With DD-r2SCANH, we obtain for cubic Li3PO4 (lithium phosphate) in P-43m a calculated smallest direct gap of 10.86 eV. In the lab, Li3PO4 (Pnma) shows an optical gap of 8.37 eV (single crystal, 78 K, optical absorption edge at K = 100 cm-1).
Calculations on Li3PTe4 in P-43m with HSE06 yield a calculated smallest direct gap of 1.926 eV, a hole mass (harmonic mean over directions) of 1.353 m_e, a shear modulus (Hill average) of 3.49 GPa, a Young's modulus (Hill average) of 8.98 GPa, an elastic constant C11 of 15.31 GPa and an elastic constant C12 of 2.89 GPa.
Calculations on hexagonal BI3 (boron triiodide) in P6_3/m (external pressure of 6 GPa) with DD-RSH-CAM yield a calculated smallest direct gap of 3.329 eV.
Calculations on triclinic Sn2K2TeSe5 in P1 with HSE06 yield a calculated smallest direct gap of 1.971 eV.
With vdW-DF2, we obtain for tetragonal CuMgP in P4/nmm (remark: doubtful: the gap is so narrow that the bands may be crossed or inverted) a calculated smallest direct gap of 0.070 eV.
Calculations on tetragonal PtSr2H4 in I4/mmm with LDA+SOC yield a calculated smallest direct gap of 1.169 eV.
Calculations on AlSb in P42/mnm (-1.5% uniaxial strain along [110]) with HSE06 yield a calculated smallest direct gap of 1.388 eV, an energy relative to the unstrained cell of 1.197 meV/atom and a uniaxial stress, positive in tension of -0.803 GPa. Measurements on unstrained AlSb (zincblende, F-43m) find a smallest direct gap of 2.22 eV (298 K, electroreflectance).
With BLYP, we obtain for KLi2F3 in Immm a calculated smallest direct gap of 7.018 eV.